First-principles data

We ran TPSS on MnPt2 in Immm (remark: not the ground state) and found that its theoretical bandgap is 0.0 eV. When Ti5Zr in Cmmm is calculated with DFT (r2SCAN), the theoretical bandgap is 0.0 eV. We ran AM05 on Ca3Ag2Si in P4/mmm (on the lattice of Ca3Ag2Ga) and found that its theoretical bandgap is 0.0 eV. When AlGa2In3P6 in P-4m2 (lattice parameters set to In3Ga2AlAs6 values) is calculated with HISS, the theoretical bandgap is 1.7 eV. When CuMoO4-III in P-1 (biaxial ε_∥ = -4.5%, (010) plane) is calculated with DFT (r2SCAN) (remark: not the ground state), the theoretical bandgap is 0.5 eV. We ran hybrid DFT (HSE06) on ordered Mg0.4Cd0.6S in R3m (biaxial ε_∥ = +1.5%, (0001) plane) and found that its theoretical bandgap is 2.7 eV. We ran r²SCANh on HgS3Se3Zn5 in P3m1 and found that its theoretical bandgap is 1.9 eV. We ran hybrid DFT (HSE06) on Ag2BeSe4Ti in I-4 and found that its theoretical bandgap is 2.0 eV. When B3Ir in P-6m2 is calculated with hybrid DFT (HSE06), the theoretical bandgap is 0.0 eV. We ran hybrid DFT (HSE06) on MnO4Pt in I41md (remark: not the ground state; doubtful) and found that its theoretical bandgap is 0.5 eV. We ran hybrid DFT (HSE06) on RbScO2 in P63/mmc (at 4.5 GPa) and found that its theoretical bandgap is 5.1 eV. When AgCu3Hg2 in P-3m1 is calculated with r²SCAN+SOC, the theoretical bandgap is 0.0 eV. When CInZr2 in R3m (lattice parameters set to Nb2InC values) is calculated with r²SCAN+SOC, the theoretical bandgap is 0.0 eV. We ran SCAN+rVV10 on Al2InN6Sc2Y in Cm and found that its theoretical bandgap is 1.5 eV. We ran GLLB-SC on Cd3In2GaP3Se3 in Cm and found that its theoretical bandgap is 1.3 eV. When ordered AlAs0.75Sb0.25 in R3m is calculated with B3LYP, the theoretical bandgap is 1.9 eV. When B2CoO4 in C2/c is calculated with HISS (remark: not the ground state), the theoretical bandgap is 5.5 eV. We ran WC on CsGeI6Sb in P312 and found that its theoretical bandgap is 2.3 eV. We ran hybrid DFT (HSE06) on Cs2Rb2NaAg3S4 in Fmm2 and found that its theoretical bandgap is 2.1 eV. We ran DFT-LDA on Cu2CdGeS3Se in Cm and found that its theoretical bandgap is 0.3 eV. When Ge2PdPt7 in Cm is calculated with hybrid DFT (HSE06), the theoretical bandgap is 0.0 eV. When AlCuRu2 in P4/mmm is calculated with hybrid DFT (HSE06), the theoretical bandgap is 0.0 eV. When α-MgO4S is calculated with hybrid DFT (HSE06), the theoretical bandgap is 7.9 eV. When AlF6La in Fm-3m is calculated with AM05, the theoretical bandgap is 6.5 eV. We ran r²SCAN+D3(BJ) on GaCl in Cmcm (+1.6% uniaxial strain along [001], other dimensions held) (remark: doubtful: it relaxed to a cell whose proportions differ from the given one's by over 8%) and found that its theoretical bandgap is 0.7 eV. We ran hybrid DFT (HSE06) on ordered AlP0.6Sb0.4 in R3m (biaxial ε_∥ = -1.5%, (10-10) plane) and found that its theoretical bandgap is 0.6 eV. When Ca2FP in Pmmn (biaxial ε_∥ = +1%, (001) plane) is calculated with evGW0@r²SCAN, the theoretical bandgap is 2.7 eV. When BaFScSi in P4/nmm is calculated with DFT (PBEsol), the theoretical bandgap is 0.5 eV. We ran DFT (PBEsol) on La2MgO6Sn in R-3 (uniaxially strained by +2.4% along [0001], zero transverse strain) and found that its theoretical bandgap is 4.0 eV. We ran DFT (PBEsol) on Ru3As7P5 in P1 (+3% uniaxial strain along [010], other dimensions held) and found that its theoretical bandgap is 0.6 eV. We ran DFT (PBEsol) on NiO3Sr2 in Immm and found that its theoretical bandgap is 0.0 eV. In the lab, CSi (6-layer polytype, P63mc) shows a band gap of 3.02 eV (an indirect gap, less the exciton's binding energy, at 4.2 K, by photoluminescence). When CSi in Pnnm is calculated with DFT (PBEsol), the theoretical bandgap is 0.1 eV.